Computed values

At the PET-OMat-S (machine-learned potential) level, Hg$_{3}$S$_{2}$Se (I$\bar{4}$m2) shows a C44 of 23.63 GPa, a Hill-averaged Poisson ratio of 0.345, a v$_{L}$ (polycrystal) of 3.045 km s⁻¹, a polycrystalline shear wave velocity of 1.482 km s⁻¹ and a θ$_{D}$ from elastic constants of 162.8 K.
Experiment gives unstrained AlAs (F-43m) a smallest direct gap of 3.13 eV. According to PBE0, wurtzite AlAs (P6$_{3}$mc) ((0001) in-plane biaxial strain of +1.5%) has a calculated smallest valence-to-conduction band gap at the same k-point of 2.963 eV.
According to SevenNet-0 (machine-learned potential), IrPdGeSi (Pm) has a mean atomic volume of 16 A^3/atom.
Measurements on unstrained NiZr2 (I4/mcm) find a density of 7.234 g/cm³ (single crystal, 293 K). Measurements on unstrained NiZr2 (I4/mcm) find a = 6.509, c = 5.259 Å (303 K, powder XRD). According to r2SCAN meta-GGA, CuAl2-type NiZr$_{2}$ ((100) in-plane biaxial strain of +1.5%) has a c-axis length of 5.323 Å, a volumetric mass density of 7.225 g/cm3, a mean nearest-neighbour distance of 2.705 Å, a d$_{min}$(Ni–first shell) of 2.662 Å, a maximum distance from Ni to its first-shell neighbors of 2.781 Å and a perpendicular strain ε$_{⊥}$ along the (100) normal of -1.952 %.
At the DFT-LDA level, a free-standing 2D crystal of ReTiS$_{2}$Se$_{2}$ shows a density of electronic states g(E) within roughly 0.2 eV on either side of the Fermi level of 0.346 states/eV per atom.
According to DFT (PBE), AlGaN$_{2}$ (P$\bar{6}$m2) has a lowest zone-center optical phonon frequency (negative if imaginary) of -322.4 cm-1.
At the DFT-LDA level, AgAl (Cmmm) (at 10 GPa) shows a density of electronic states g(E) within roughly 0.2 eV on either side of the Fermi level of 0.247 states/eV per atom and a Fermi velocity averaged over the Fermi surface of 10.16 10⁵ m/s.
At the DFT (PBE) level, LiCs$_{5}$S$_{6}$ (Amm2) shows a volumetric mass density of 2.925 g/cm3, a mean nearest-neighbour distance of 2.707 Å, a unit-cell edge length a of 6.525 Å, a lattice parameter b of 16.70 Å, a c-axis length of 8.998 Å and a mean distance between the cesium site and the 6 closest atoms of 3.551 Å.
At the GFN1-xTB (tight binding) level, CSi$_{2}$N$_{4}$ (P2$_{1}$/m) shows a mean atomic volume of 9 A^3/atom.
At the PET-MAD-S 1.6+D3(BJ) (machine-learned potential) level, Al$_{4}$GaAs$_{5}$ (Imm2) shows a heat of formation of -0.6 eV per atom.
In experiments on CO2 (solid, Pa-3) at ambient pressure, the density is 1.594 g/cm³ (173 K). At the DFT (PBEsol) level, α-quartz-type CO$_{2}$ (at a pressure of 5 GPa) shows a unit-cell edge length a of 3.989 Å, a c-axis length of 4.569 Å, a volumetric mass density of 3.482 g/cm3, a mean nearest-neighbour distance of 1.388 Å, a d$_{min}$(C–first shell) of 1.388 Å and a maximum distance from C to its first-shell neighbors of 1.394 Å.
At the DFT-LDA level, GaMnCu$_{2}$Se$_{4}$ (I$\bar{4}$) (ε_[001] = -0.5%, uniaxial) shows a magnetization M of 0.5 Bohr magnetons per atom.
According to LDA+U, Sb$_{2}$RuCoO$_{6}$ (P4mm) (at a pressure of 1 GPa) has a density of electronic states g(E) within roughly 0.2 eV on either side of the Fermi level of 0.516 states/eV per atom, a spin polarisation in the vicinity of the Fermi level of -53.07 % and a maximum site-projected spin moment of 2.772 Bohr magnetons.
According to DFT (PBE), InGa3Al2N6 (Cm) (-0.75% biaxial strain in the (001) plane) has a unit-cell edge length a of 16.77 Å, a lattice parameter b of 3.212 Å, a c-axis length of 5.301 Å, a volumetric mass density of 5.374 g/cm3, a mean nearest-neighbour distance of 1.934 Å and a d$_{min}$(In–first shell) of 2.103 Å.
At the DFT-LDA level, Ga2AlN3 (P3m1) (P3m1 order with 33% unlike pairs) shows a unit-cell edge length a of 3.130 Å, a c-axis length of 15.24 Å, a volumetric mass density of 5.352 g/cm3 and a mean nearest-neighbour distance of 1.902 Å.
At the DFT (PBEsol) level, Zn$_{4}$MgS$_{4}$Se (R3m) (biaxially strained by +1.5% in the (10$\bar{1}$0) plane, cell otherwise fixed) shows a mean nearest-neighbour distance of 2.366 Å, a d$_{min}$(Se–first shell) of 2.425 Å and a maximum distance from Se to its first-shell neighbors of 2.466 Å.
At the DFT (PBEsol) level, Al3 Cu1 Er2 (R-3m, no. 166) shows a calculated band gap of 0.0 eV.
At the DFT (PBEsol) level, Li$_{6}$NBr$_{3}$ (Fm$\bar{3}$m) (at a pressure of 4 GPa) (remark: without LO-TO splitting) shows a highest Γ-point phonon frequency of 722 cm-1.
At the PBE+D3(BJ) level, Mo$_{3}$WS$_{8}$ (Pmm2) (sheared by +5.4% between the [100] and [010] axes) shows a mean nearest-neighbour distance of 2.398 Å, a d$_{min}$(W–first shell) of 2.398 Å and a maximum distance from W to its first-shell neighbors of 2.407 Å.
At the r2SCAN+D3(BJ) level, a free-standing 2D crystal of CdSnSe$_{2}$ (uniaxial ε = +0.75% along the shortest lattice translation) shows a conduction-band effective mass of 0.32 mₑ.
According to DFT (PBEsol), ReMoSe$_{4}$ (P$\bar{6}$m2) (remark: doubtful: it includes the strain energy of another functional's geometry) has a heat of formation of -0.4 eV per atom.
At the PET-OMat-S (machine-learned potential) level, Pb3STe2 (I4/mmm) (+1.6% biaxial strain in the (001) plane) shows a strain energy of 5.282 meV per atom and an average in-plane stress (σ$_{xx}$ + σ$_{yy}$)/2 (tensile > 0) of 1.536 GPa.
According to DFT (PBEsol), TaScO$_{4}$ (P$\bar{1}$) (under uniaxial strain of +1.5% in the [100] direction, other dimensions fixed) has a lowest zone-center optical phonon frequency (negative if imaginary) of 123.1 cm-1, a mean electronic dielectric constant ε$_{∞}$ of 5.455 and a directionally averaged long-wavelength refractive index of 2.336.
According to DFT (PBE), VTaS$_{5}$ (P2/m) (at a pressure of 6 GPa) has a density of electronic states g(E) within roughly 0.4 eV on either side of the Fermi level of 0.457 states/eV per atom.